Simulation summary

We ran HSEsol on ScGaN2 (P3m1, no. 156) and found that its calculated bandgap energy is 3.43 eV.
We ran PBE on ZrSi (Fm-3m, no. 225) (in the unit cell of ZrAs) and found that its calculated bandgap energy is 0.00 eV. In the lab, unstrained ZrSi (B27, Pnma) shows a band gap of 0 eV (metallic, no gap).
We ran LDA on PbSnSSe (Amm2) (-1% uniaxial strain along [100]) and found that its hole effective mass (harmonic mean over directions) is 0.127 m_0.
We ran PBE on In3O4I (P4/mmm, no. 123) and found that its volume is 17.8 Å³ per atom.
When V2TaNbO8 (Imm2) (-0.8% uniaxial strain along [010]) is calculated with PBE, the average DOS within approximately ±0.4 eV of the Fermi level is 0.375 states/eV per atom, the spin polarization near E_F is 93.45 %, the highest spin magnetic moment among all atomic sites is 1.747 μB, the energy difference ΔE with respect to the unstrained lattice is 0.984 meV per atom and the axial stress under uniaxial loading (tensile positive) is -3.178 GPa.
When ScLuO3 (R-3c, no. 167) is calculated with LDA, the volume is 12.7 Å³ per atom.
When YLuTa2O8 (P2, no. 3) (ε_biax = +1.2% in the (010) plane) is calculated with HSE06@PBE, the calculated min. direct gap is 6.345 eV.
When Pt2SSe3 (P2/m) is calculated with LDA, the volume is 19.2 Å³ per atom.
When fluorite-type PtAl2 (Fm-3m) is calculated with EAM (force field), the C11 is 132.4 GPa, the C12 is 112.2 GPa and the C44 is -21.99 GPa.
We ran PBEsol on NaCoZr2H11 (C2/m, no. 12) (remark: doubtful: it includes the strain energy of another functional's geometry) and found that its formation energy per atom is -0.16 eV/atom.
We ran PBE on Ti2NbVSe8 (Pmmm) and found that its formation energy per atom is -0.79 eV/atom.
We ran PBE on Sr2Hg4TlIn (R-3m, no. 166) (uniaxial [0001] strain of -2.4%) and found that its volume is 28.5 Å³ per atom.
When HfZr2SnO8 (Amm2, no. 38) is calculated with MACE-MPA-0 (machine-learned potential), the volume is 11.7 Å³ per atom.
We ran optB86b-vdW on YScAlN3 (I4mm, no. 107) and found that its hole effective mass (harmonic mean over directions) is 0.404 m_0.
We ran PBE on Li2Br3 (R-3c, no. 167) and found that its formation energy per atom is -1.18 eV/atom.
When CaZrFe4 (F-43m, no. 216) is calculated with MACE-MPA-0 (machine-learned potential), the lowest optical phonon frequency at Γ (imaginary shown as negative) is 136.9 cm-1.
When Au (Fm-3m) is calculated with PBEsol, the C44 is 35.86 GPa, the isotropic Poisson ratio (VRH) is 0.434, the longitudinal sound speed in the polycrystalline material is 3.293 km s⁻¹, the polycrystalline shear wave velocity is 1.123 km s⁻¹ and the θ_D^el is 148.0 K. In experiments on it, the C44 is 42.6 GPa (single crystal, 300 K), the Poisson's ratio is 0.44 (annealed), the longitudinal speed of sound is 3.24 km/s (polycrystal, 295 K), the transverse speed of sound is 1220 m/s and the Debye temperature is 164 K (calorimetric).
We ran PBE+U+D3(BJ) on Cu2CdSnO4 (C2/m) (+1.5% biaxial strain in the (001) plane) and found that its calculated bandgap energy is 0.00 eV.
We ran vdW-DF2 on rock-salt LaSb (ε_biax = +1% in the (001) plane) (remark: without LO-TO splitting) and found that its highest-frequency Γ mode without LO–TO splitting is 104 cm-1.
When PbF2 (Fm-3m) is calculated with r2SCAN, the shear modulus (VRH average) is 24.58 GPa, the VRH-averaged elastic modulus E is 66.66 GPa, the C11 is 113.3 GPa, the C12 is 59.15 GPa and the C44 is 23.05 GPa. When PbF2 (Fm-3m) is measured, the shear modulus is 22.7 GPa (β), the Young's modulus is 60.6 GPa (β), the C11 is 91 GPa (cubic), the C12 is 47.2 GPa (cubic, single crystal, 300 K) and the C44 is 24.54 GPa (cubic, single crystal, 300 K).
When Ni3Cd4 (C2/m, no. 12) is calculated with PET-OMat-S (machine-learned potential), the formation energy per atom is 0.10 eV/atom.
When LiPdIn2 (Fm-3m, no. 225) is calculated with PBEsol, the lowest optical phonon frequency at Γ (imaginary shown as negative) is 123.9 cm-1.
We ran SevenNet-l3i5 (machine-learned potential) on face-centered cubic Rh and found that its shear modulus (VRH average) is 102.1 GPa, its VRH-averaged elastic modulus E is 271.8 GPa, its C11 is 347.2 GPa, its C12 is 229.4 GPa, its C44 is 147.6 GPa and its isotropic Poisson ratio (VRH) is 0.331. Measurements on it find a shear modulus of 153 GPa, a Young's modulus of 372 GPa (fcc), a C11 of 413 GPa (single crystal), a C12 of 194 GPa (fcc, 300 K), a C44 of 184.1 GPa (single crystal, 300 K) and a Poisson's ratio of 0.26 (polycrystal, 295 K).
When Ag3Cu2NiSn2 (Amm2) is calculated with PBE, the volume is 17.3 Å³ per atom.
We ran PBE on β-Zn2V2O7 (C2/m) and found that its volume is 13.1 Å³ per atom. In the lab, it shows a volume of 12.71 Å³/atom (diffraction).
When WMoS2Se2 (P-6m2) (+1.5% uniaxial strain along [1-100]) is calculated with PBE0, the calculated bandgap energy is 1.95 eV. Experimentally, WMoS2Se2 (alloy, P63/mmc) has an optical gap of 1.74 eV (nanostructure, UV-Vis absorbance).
When SnSiO4 (P321, no. 150) is calculated with SevenNet-0 (machine-learned potential), the volume is 19.9 Å³ per atom.
When Cs2HgBiCl6 (P4/mmm, no. 123) is calculated with PBEsol, the formation energy per atom is -1.31 eV/atom.
We ran LDA on CdMnTi2O6 (R3, no. 146) (remark: doubtful) and found that its hole effective mass (harmonic mean over directions) is 2.505 m_0.
We ran PBEsol on β-SiC (under uniaxial strain of +3% in the [110] direction, other dimensions fixed) and found that its lowest optical phonon frequency at Γ (imaginary shown as negative) is 740.9 cm-1, its average high-frequency dielectric constant is 7.170 and its orientationally averaged refractive index in the long-wavelength limit is 2.678. In the lab, unstrained SiC (F-43m) shows an electronic permittivity of 6.52 and a refractive index of 2.55 (300 K).
We ran rVV10 on LiHgB2C2 (P-3m1, no. 164) and found that its calculated bandgap energy is 0.00 eV.
When cubic SrHfO3 (Pm-3m) is calculated with GW (G0W0@PBEsol), the calculated min. direct gap is 5.829 eV. When SrHfO3 (Pnma) is measured, the band gap is 6.1 eV (film, spectroscopic ellipsometry).